{"formula": "TlRbS₄", "sg": "P1, no. 1", "xc": "r²SCAN+rVV10", "shear modulus of elasticity [GPa]": 7, "Young's modulus E [GPa]": 18}
{"formula": "Bi₂Ge₃Se₆", "sg": "R3m, no. 160", "xc": "r²SCAN+rVV10", "shear modulus of elasticity [GPa]": 19, "Young's modulus E [GPa]": 47}
{"formula": "Ta2Sb4O11", "sg": "P-1", "xc": "DFT-r2SCAN", "shear modulus of elasticity [GPa]": 39, "Young's modulus E [GPa]": 95}
{"formula": "SiSe", "sg": "C2/m, no. 12", "xc": "r²SCAN+rVV10", "shear modulus of elasticity [GPa]": 11, "Young's modulus E [GPa]": 28}
{"formula": "Pr₂KTe₃", "sg": "P-3m1, no. 164", "xc": "r²SCAN+rVV10", "shear modulus of elasticity [GPa]": 22, "Young's modulus E [GPa]": 54}
{"formula": "β-Ga₂O₃", "xc": "r²SCAN+rVV10", "shear modulus of elasticity [GPa]": 80, "Young's modulus E [GPa]": 210, "experiment": "shear modulus 79.9 GPa (single crystal, resonant ultrasound spectroscopy), Young's modulus 209.3 GPa (single crystal, resonant ultrasound spectroscopy)"}
{"formula": "Sc₅O₂", "sg": "C2/c, no. 15", "xc": "r²SCAN+rVV10", "shear modulus of elasticity [GPa]": 66, "Young's modulus E [GPa]": 164}
{"formula": "ZnPd₅S", "sg": "P4/mmm, no. 123", "xc": "DFT-r2SCAN", "shear modulus of elasticity [GPa]": 51, "Young's modulus E [GPa]": 138}
{"formula": "Mo₂VO₆", "sg": "P4₂/mnm, no. 136", "xc": "DFT-r2SCAN", "shear modulus of elasticity [GPa]": 126, "Young's modulus E [GPa]": 325}
{"formula": "ZnCu₄Ni₃", "sg": "C2/m, no. 12", "xc": "DFT-r2SCAN", "shear modulus of elasticity [GPa]": 67, "Young's modulus E [GPa]": 180}
{"formula": "Sb₂O₉S₂", "sg": "P4₁2₁2, no. 92", "xc": "DFT-PBEsol", "shear modulus of elasticity [GPa]": 15, "Young's modulus E [GPa]": 34}
{"formula": "Ti₅Mn₃Li₄O₁₆", "sg": "P2₁, no. 4", "xc": "r²SCAN+U", "shear modulus of elasticity [GPa]": 57, "Young's modulus E [GPa]": 147}